First-principles data

Within PBEsol, UPdAu4 [F-43m] is found to have a density of 17.06 g/cm³, a mean distance to the nearest neighbour of 2.841 Å, a lattice constant a of 7.610 Å and a mean distance from the Au site to its 6 nearest neighbours of 2.691 Å.
monoclinic ZrCo3Ge4 [Pm, no. 6] was studied in MACE-MPA-0 (machine-learned potential), where its lowest optical phonon at the zone centre (negative if imaginary) equals 85.17 cm⁻¹.
tetragonal SrEu4Mg [P4/mmm, no. 123] was studied in HISS, where its volume equals 47.8 Å³/atom.
Mg2GeO4 [I-42d] (on the lattice of Mg2SiO4) was studied in PBEsol, where its mean electron mass equals 0.36 m_e.
monoclinic NbIr2 [C2/m, no. 12] was studied in HISS, where its volume equals 15.0 Å³/atom.
As2S2Se [R-3m] was studied in HSEsol, where its mean electron mass equals 0.18 m_e.
monoclinic Pb3STeSe [C2/m, no. 12] (-2.4% biaxial strain in the (100) plane) was studied in HSE06, where its longest distance from Pb to its first shell of neighbours equals 3.181 Å and its strain normal to the (100) plane equals 2.551 %.
Cd4MgSTe4 [R3m] was studied in HSE06, where its energy of formation equals -0.70 eV/atom.
Within r²SCAN+D3(BJ), trigonal HfTiPtS6 [P3m1, no. 156] is found to have a calculated smallest direct gap of 0.579 eV.
Within optB88-vdW, orthorhombic CoNi6AgAl8 [Cmmm, no. 65] is found to have a net moment of 0.01 μB/atom.
tetragonal Ca4BiSe2Cl [I4/mmm, no. 139] was studied in LDA, where its bulk modulus equals 48 GPa.
Within r2SCAN, NaMnPO5 [P-1] (remark: doubtful) is found to have a hole mass (harmonic mean over directions) of 1.971 m_e.
Within HSE12s+SOC, rhombohedral Pb4GeS2Se3 [R-3m, no. 166] (remark: doubtful: the gap is so narrow that the bands may be crossed or inverted) is found to have a calculated band gap of 0.14 eV.
Within EAM (force field), FePdNi [C2/m] (remark: doubtful: it relaxed to a cell whose proportions differ from the given one's by over 8%) is found to have a bulk modulus of 153 GPa.
ε-tellurium(IV) iodide (+2.4% biaxial strain in the (001) plane) was studied in LDA, where its calculated smallest direct gap equals 1.577 eV.
cubic Pb4Al6O12Te [I-43m, no. 217] was studied in HSE06, where its energy of formation equals -2.40 eV/atom.
tetragonal Sr2PdH4 [I4/mmm, no. 139] was studied in PBEsol, where its hole mass (harmonic mean over directions) equals 1.027 m_e, its shear modulus (Hill average) equals 23.08 GPa, its Young's modulus (Hill average) equals 58.62 GPa, its elastic constant C11 equals 85.11 GPa and its elastic constant C12 equals 18.34 GPa.
Within PBEsol, monoclinic LaMnOTe2 [C2/m, no. 12] is found to have an energy of formation of -1.55 eV/atom.
hexagonal triberyllium dinitride (Be3N2) [P6_3/mmc, no. 194] was studied in HSE06, where its calculated band gap equals 4.66 eV. In the lab, Be3N2 (Ia-3) shows a band gap of 3.8 eV (film, ellipsometry).
Within r²SCAN+rVV10, tetragonal Ir2Cu2Al3 [I4mm, no. 107] (on the lattice of Co2Cu2Al3) is found to have a density of states within about 0.2 eV of the Fermi level of 0.195 states/eV per atom.
Within rev-vdW-DF2, monoclinic ZrW2SeS5 [Cm, no. 8] is found to have a volume of 19.5 Å³/atom.
cubic HfFe4Pd [F-43m, no. 216] was studied in PET-OMat-S (machine-learned potential), where its shear modulus (Hill average) equals 77.71 GPa, its Young's modulus (Hill average) equals 194.0 GPa, its elastic constant C11 equals 222.7 GPa, its elastic constant C12 equals 81.15 GPa, its elastic constant C44 equals 82.69 GPa and its Poisson's ratio (Hill average) equals 0.248.
Cu3AgPb2S4Se2 [P1] (on the lattice of Cu3AgSn2S4Se2) was studied in PBEsol+DMFT, where its largest lasting moment of a d shell in the paramagnet equals 0.024 μB, its largest instantaneous moment of a d shell equals 0.430 μB and its mass enhancement of the quasiparticles equals 1.009.
Within DD-RSH-CAM+SOC, monoclinic Zn6SSeTe4 [Cm, no. 8] is found to have a calculated band gap of 2.13 eV.